Computed values

When the (11-20) surface of AlBAs2 (space group R3m) (9.3 Å film) is calculated with PBEsol+D3(BJ), the valence band maximum below the vacuum level is 4.8 eV. When a (11-20) slab of Pb2SSe (space group No. 166) (8.5 Å slab) is calculated with DFT-LDA, the E_vac − E_CBM is 3.7 eV. We ran DFT (PBEsol) on a Te substitutional on Cl (Te_Cl) (12-fold site) in orthorhombic BaCl2 (dopant: Te, 6.25%) and found that its M_tot per cell is 1 μB and its maximum local spin moment is 0.324 μB. We ran DFT (PBEsol) on a neutral Br vacancy in Cu4IBr3 (space group P-43m) (32-atom cell) and found that its mean outward relaxation of the nearest neighbours around the defect is -0.944 Å and its largest displacement of a host atom is 0.947 Å. We ran DFT (PBEsol) on a (001) slab of GeSiN2O (space group No. 4) (19.2 Å slab) and found that its E_vac − E_CBM is 3.7 eV. We ran DFT (PBE) on Ge3Sn2Si3 (space group No. 8) and found that its electronic density of states near the Fermi level (within about 0.4 eV) is 0.087 states/eV per atom and its mixing enthalpy with respect to Cm Ge3Si5 and Cm Ge3Sn5 is 46.36 meV per atom. When the (11-20) surface of PbSnS2 (space group R-3m) (8.4 Å film) is calculated with DFT (PBE), the E_vac − E_CBM is 3.4 eV. When a neutral O interstitial (O_i) in LaAlO3 (space group No. 140) (40-site supercell, all Δμ = 0 relative to the elemental phases) is calculated with LAK (remark: doubtful: it includes the strain energy of another functional's geometry), the energy of formation is 2.8 eV. When a (100) slab of GeSiO4 (space group No. 31) (7.0 Å slab) is calculated with DFT (PBEsol), the average nearest-neighbor distance is 1.762 Å, the distance between the top and bottom atomic planes of the slab is 6.127 Å and the shortest interatomic distance d_min is 1.652 Å. We ran DFT-LDA on a (010) slab of BaSnS2 (space group No. 14) (5.9 Å slab) and found that its valence band maximum below the vacuum level is 4.1 eV. When a (110) slab of half-Heusler LuNiSb (6.6 Å slab) is calculated with optB88-vdW, the computed E_gap is 0.0 eV. We ran r2SCAN+D3(BJ) on a (11-20) slab of NaBiS2 (space group No. 166) (8.0 Å slab) (remark: doubtful: it includes the strain energy of another functional's geometry) and found that its γ_surf is 0.6 J/m2. We ran rSCAN on an In substitutional on Si (In_Si) in Co2HfSi2 (space group No. 139) (dopant: In, 25%) and found that its electronic density of states near the Fermi level (within about 0.4 eV) is 0.529 states/eV per atom. When a two-dimensional (2D) nanosheet of ScGe2SbS5 (space group No. 156) (2L) is calculated with rev-vdW-DF2, the average nearest-neighbor distance is 2.640 Å, the height difference Δz between the highest and lowest atoms is 27.81 Å and the mean interlayer d-spacing is 15.34 Å. We ran DFT (r2SCAN) on KNaSbNbO6 (space group No. 216) (remark: doubtful) and found that its reciprocal of the direction-averaged inverse hole effective mass is 1.458 m_0. When a sheet of rhombohedral Sb2Se3 (space group R-3m) (1 layer) is calculated with DFT-LDA, the valence band maximum below the vacuum level is 5.4 eV. Measurements on Sb2Se3 (orthorhombic, Pbnm setting, Pnma) find an ionisation energy of 5.13 eV ((100) face, XPS valence band edge and secondary electron cut-off). When the (11-20) surface of ZrTaN2 (space group P-6m2) (9.2 Å film) is calculated with DFT (PBE), the electronic density of states near the Fermi level (within about 0.2 eV) is 0.523 states/eV per atom. We ran DFT (PBEsol) on a (110) slab of α-Ta (18.5 Å slab) and found that its E_vac − EF is 4.8 eV. Experimentally, it has a work function of 4.95 eV (bcc, single crystal, (110) face). We ran DFT (PBE) on HfSnGe2Si2N8 (space group No. 6) and found that its mean Sn–neighbor distance (4 nearest neighbors) is 2.040 Å and its mean Hf–neighbor distance (4 nearest neighbors) is 2.034 Å. When the (101) surface of Ta2Si (space group I4/mcm) (9.8 Å film) is calculated with PW91, the E_vac − EF is 4.0 eV. When ScTaRuFe (space group No. 99) is calculated with SevenNet-l3i5 (machine-learned potential), the polycrystalline shear modulus in the Voigt-Reuss-Hill approximation is 44.95 GPa, the aggregate Young's modulus Y (VRH) is 121.5 GPa, the single-crystal elastic constant C11 is 263.3 GPa, the single-crystal elastic constant C12 is 124.2 GPa, the single-crystal elastic constant C13 is 102.9 GPa and the single-crystal elastic constant C33 is 135.3 GPa. We ran HSE06@PBE on a (10-10) slab of AlN (13.5 Å slab) and found that its valence band maximum below the vacuum level is 6.6 eV. When AlN (P63mc) is measured, the ionisation energy is 9.5 eV (air-exposed epitaxial film, unchanged after sputter and anneal, synchrotron ARUPS). We ran DFT (PBEsol) on a (110) slab of galena (PbS) (12.5 Å slab) and found that its valence band maximum below the vacuum level is 4.6 eV. In experiments on PbS (Fm-3m), the ionisation energy is 5 eV (photoemission threshold). When a sheet of Ge2AsP is calculated with DFT (r2SCAN) (remark: doubtful: it includes the strain energy of another functional's geometry), the heat of formation is 0.0 eV atom⁻¹. When a (11-20) slab of NiZnInBi (space group No. 156) (6.4 Å slab) is calculated with AM05 (remark: doubtful: it includes the strain energy of another functional's geometry), the γ_surf is 0.9 J/m2. We ran DFT (PBEsol) on AuCuSn2 (space group No. 164) and found that its single-crystal elastic constant C44 is 43.57 GPa. When Ta2AsP (space group No. 187) is calculated with DFT (PBE), the heat of formation is -0.7 eV atom⁻¹. We ran DFT (PBE) on TiGe3O8 (space group No. 44) (remark: doubtful: it includes the strain energy of another functional's geometry) and found that its mixing enthalpy with respect to I4/mmm TiO2 and I4/mmm GeO2 is 53.32 meV per atom. We ran PET-MAD-S 1.6 (machine-learned potential) on a (10-11) slab of hexagonal GeSb2Te4 (space group No. 166) (11.2 Å slab) and found that its γ_surf is 0.2 J/m2. When the (111) surface of Au (space group Fm-3m) (12.0 Å film) is calculated with LDA (VWN), the electronic density of states near the Fermi level (within about 0.2 eV) is 0.319 states/eV per atom. When a (001) slab of Cr3S4-type Co3Se4 (5.3 Å slab) is calculated with DFT (PBEsol), the E_vac − EF is 5.0 eV. We ran DFT (r2SCAN) on a two-dimensional (2D) nanosheet of Bi2Sb2TeSe5 (remark: doubtful: it includes the strain energy of another functional's geometry) and found that its mixing energy relative to isostructural BiSbTe3 and BiSbSe3 sheets is 24.18 meV per atom.